Compound & Space group & Case & Method & Result & observed \\
\hline
α-CeC2 & - & - & PBEsol & cell length a 3.706 Å; c 6.252 Å & a = 3.878, c = 6.488 Å (diffraction) \\
BiTeCl & P63mc & geometry from r2SCAN plus rVV10 nonlocal correlation & B3LYP & calculated energy band gap 2.2 eV & band gap = 0.77 eV (an absorption edge that doping may raise slightly, at 5 K, by infrared transmission, on thin flakes) \\
InI & Cmcm & - & PBE0 & calculated direct gap E_g^dir 2.43 eV & - \\
antifluorite Be2B & - & - & BEEF-vdW & cell length a 4.567 Å & a = 4.67 Å (cubic) \\
ZrCl3 & P63/mcm & - & PBE0 & Zr spin magnetic moment m_s 0.27 Bohr magnetons & - \\
tetragonal TiBe12 & - & - & r²SCAN & cell length a 7.321 Å; c 4.151 Å & a = 7.36, c = 4.195 Å (ThMn12 type) \\
orthorhombic LaRhO3 & - & - & vdW-DF3-opt2 & cell volume per atom 12 Å³/atom & volume = 12.43 Å³/atom (294 K, diffraction) \\
bismuthinite (Bi2S3) & Pnma & geometry from r2SCAN plus rVV10 nonlocal correlation & GLLB-SC & calculated direct gap E_g^dir 2.61 eV & Bi2S3 (Pnma): smallest direct gap = 1.7 eV (electrodeposited film) \\
LaPO4 & P21/c & - & vdW-DF3-opt2 & cell length a 6.502 Å; b lattice parameter 7.078 Å; c 8.285 Å; crystallographic angle β 126.55 degrees & a = 6.839, b = 7.075, c = 6.508 Å (monazite, P21/n setting, powder XRD, on the paper's own axes) \\
zinc-blende AlN & - & - & PBE+D3 & cell volume per atom 10 Å³/atom & AlN (P63mc): volume = 10.43 Å³/atom (diffraction) \\
Heusler Co2VGa & - & - & RPBE & cell length a 5.810 Å & a = 5.786 Å (298 K) \\
Ba2B6O9(OH)4 & P21 & on the r2SCAN structure & QSGW with the vertex & calculated direct gap E_g^dir 9.98 eV & - \\
CsBiGeS4 & P21/c & - & r²SCAN & cell volume per atom 30 Å³/atom & volume = 28.72 Å³/atom (153 K, diffraction) \\
Gd3Ga5O12 & Ia-3d & - & PBEsol & Gd spin magnetic moment m_s 6.82 Bohr magnetons & - \\
half-Heusler TiNiSn & - & - & r2SCAN+rVV10, corrected for spin-orbit coupling & formation energy -0.6 eV per atom & - \\
YPtSb & F-43m & - & r²SCAN & energy of cohesion 5.46 eV per atom & - \\